LaIrGe3 (No. 107) | PET-OMat-S (machine-learned potential) | mean atomic volume 20.4 Å³ per atom
Mo (Im-3m) | RPBE | mean atomic volume 16.0 Å³ per atom [experimental value: volume = 15.57 Å³/atom (diffraction)]
L12 AuCu3 (Pm-3m) | EAM (force field) | mean atomic volume 13.2 Å³ per atom [experimental value: volume = 13.08 Å³/atom (diffraction)]
Cs2PbGeI6 (No. 26) | SevenNet-0 (machine-learned potential) | mean atomic volume 46.4 Å³ per atom
SnSi3CGe3 (No. 8) | PET-OMat-S (machine-learned potential) | mean atomic volume 20.0 Å³ per atom
IrPtSi2 (No. 26) | GGA-PBEsol | mean atomic volume 14.5 Å³ per atom
LaCuOS (P-6m2) | PBE+U+D3 | mean atomic volume 20.4 Å³ per atom [experimental value: LaCuOS (P4/nmm): volume = 17.00 Å³/atom (diffraction)]
HfTiN2 (No. 187) | DFT-LDA | mean atomic volume 10.2 Å³ per atom